First-principles data

With MS0, we obtain for Mg2YPt2 (I4/mmm) an average DOS within approximately ±0.2 eV of the Fermi level of 0.476 states/eV per atom.

Calculations on Sr2FeCuO6 (R-3) (on the lattice of Sr2FeAuO6) with r²SCAN yield an average DOS within approximately ±0.2 eV of the Fermi level of 0.396 states/eV per atom, a spin polarization near the Fermi level of -92.86 % and a largest local spin magnetic moment μ_spin of 2.561 Bohr magnetons.

With HSEsol, we obtain for LiZrSe2 (P-3m1) (-0.75% [0001] uniaxial strain) an average DOS within approximately ±0.2 eV of the Fermi level of 0.342 states/eV per atom, an average electron speed at the Fermi level of 6.117 10⁵ m/s, an elastic strain energy of 0.280 meV per atom and a tension-positive uniaxial stress of -0.683 GPa.

Calculations on YScAsTe (R3m) with OFR2 yield an average DOS within approximately ±0.2 eV of the Fermi level of 0.537 states/eV per atom and an average electron speed at the Fermi level of 3.527 10⁵ m/s.

Calculations on alpha-Bi (+1.6% (11-20) biaxial strain) with HSE06 yield an average DOS within approximately ±0.2 eV of the Fermi level of 0.053 states/eV per atom, an elastic strain energy of 3.410 meV per atom and a mean in-plane stress (negative in compression) of 0.900 GPa.

With HSE06, we obtain for Hf3NbC4 (Pm-3m) (on the lattice of Hf3ZrC4) an average DOS within approximately ±0.2 eV of the Fermi level of 0.155 states/eV per atom.

With r²SCAN, we obtain for Cu2HgSnSTe3 (Cm) (under 4.5 GPa pressure) an average DOS within approximately ±0.2 eV of the Fermi level of 0.039 states/eV per atom.

Calculations on Cu5In (C2/m) (+3% (001) biaxial strain) with LDA (VWN) yield an average DOS within approximately ±0.2 eV of the Fermi level of 0.319 states/eV per atom.

Calculations on CrZrWN3 (P3m1) with TM yield an average DOS within approximately ±0.2 eV of the Fermi level of 0.470 states/eV per atom.

With r²SCAN, we obtain for In5N2AsSb2 (R3m) an average DOS within approximately ±0.2 eV of the Fermi level of 0.160 states/eV per atom.

Calculations on Zr2VB4 (Immm) with SOGGA yield an average DOS within approximately ±0.2 eV of the Fermi level of 0.414 states/eV per atom.

Calculations on Na2Pd3 (Immm) with PBEsol yield an average DOS within approximately ±0.2 eV of the Fermi level of 0.530 states/eV per atom.

Calculations on YZrAs (P4/nmm) with r²SCAN yield an average DOS within approximately ±0.2 eV of the Fermi level of 0.823 states/eV per atom, a polarization-averaged intraband plasma energy of 3.425 eV, an unscreened plasma energy in the basal plane of 3.974 eV, a bare c-axis plasma frequency ω_p,c of 1.898 eV, a (ρλ)_avg over directions of 14.91 10⁻¹⁶ Ω m² and a (ρλ)_ab of 11.32 10⁻¹⁶ Ω m².

With r²SCAN, we obtain for PdAgO2 (Pmmm) an average DOS within approximately ±0.2 eV of the Fermi level of 0.398 states/eV per atom and an average electron speed at the Fermi level of 3.404 10⁵ m/s.

Calculations on SrAu2Cd (R-3m) with SOGGA11 yield an average DOS within approximately ±0.2 eV of the Fermi level of 0.429 states/eV per atom and an average electron speed at the Fermi level of 8.241 10⁵ m/s.

With LDA, we obtain for Pd2GeSi (Pmc21) (lattice fixed to that of Ni2GeSi) an average DOS within approximately ±0.2 eV of the Fermi level of 0.178 states/eV per atom.

Calculations on CdTe (P63/mmc) with r²SCAN yield an average DOS within approximately ±0.2 eV of the Fermi level of 0.210 states/eV per atom and an average electron speed at the Fermi level of 4.021 10⁵ m/s.

Calculations on HfTi2Ru (P4/mmm) with r²SCAN+rVV10 yield an average DOS within approximately ±0.2 eV of the Fermi level of 1.016 states/eV per atom and an average electron speed at the Fermi level of 3.176 10⁵ m/s.

Calculations on TiZrTaSe6 (P3m1) (+1.5% equibiaxial strain in (0001), other strain components zero) with HSE06 yield an average DOS within approximately ±0.2 eV of the Fermi level of 0.308 states/eV per atom.

With SCAN, we obtain for In3NPAs (P3m1) an average DOS within approximately ±0.2 eV of the Fermi level of 0.103 states/eV per atom.

Calculations on Ag5Pd (P-62m) with r²SCAN yield an average DOS within approximately ±0.2 eV of the Fermi level of 0.263 states/eV per atom.

Calculations on Ti2W3N5 (P-6m2) with LDA yield an average DOS within approximately ±0.2 eV of the Fermi level of 0.313 states/eV per atom.

With HSE06, we obtain for Heusler Co2FeSi an average DOS within approximately ±0.2 eV of the Fermi level of 0.115 states/eV per atom, a spin polarization near the Fermi level of 100 % and a largest local spin magnetic moment μ_spin of 3.312 Bohr magnetons. Experiment gives Co2FeSi (Fm-3m) an ordered moment of 2.6 μB (L2_1 full Heusler, for Fe, 300 K, XMCD at L2).

Calculations on Ta4N3 (I4/mmm) with PBEsol yield an average DOS within approximately ±0.2 eV of the Fermi level of 0.326 states/eV per atom.

With HSE06, we obtain for MgLa2Y (P4mm) (+0.8% (001) biaxial strain) an average DOS within approximately ±0.2 eV of the Fermi level of 1.023 states/eV per atom, an average electron speed at the Fermi level of 2.986 10⁵ m/s, an elastic strain energy of 0.420 meV per atom and a mean in-plane stress (negative in compression) of 0.329 GPa.

With TPSS, we obtain for HfPdCu (P4/nmm) an average DOS within approximately ±0.2 eV of the Fermi level of 0.323 states/eV per atom.

Calculations on PtPdSe4 (C2/m) (+0.75% biaxial strain in the (100) plane) with HISS yield an average DOS within approximately ±0.2 eV of the Fermi level of 0.197 states/eV per atom.

With LDA, we obtain for Ca2PtGaO6 (R-3) (at 12 GPa) an average DOS within approximately ±0.2 eV of the Fermi level of 0.483 states/eV per atom.

Calculations on L12 TaIr3 with HSE06 yield an average DOS within approximately ±0.2 eV of the Fermi level of 0.214 states/eV per atom and an average electron speed at the Fermi level of 8.491 10⁵ m/s.

Calculations on Ba2ZrNbO6 (Fm-3m) (under 2 GPa pressure) with r²SCAN yield an average DOS within approximately ±0.2 eV of the Fermi level of 0.217 states/eV per atom.

With r²SCAN, we obtain for Ta3Ir2NiZnAl2 (Amm2) an average DOS within approximately ±0.2 eV of the Fermi level of 0.299 states/eV per atom.

With PBEsol, we obtain for CuAl6Ge2 (P-62m) an average DOS within approximately ±0.2 eV of the Fermi level of 0.383 states/eV per atom, a stiffness matrix element C11 of 92.62 GPa, a stiffness matrix element C12 of 108.0 GPa, a stiffness matrix element C13 of 54.01 GPa, a stiffness matrix element C33 of 122.8 GPa and a stiffness matrix element C44 of 26.43 GPa.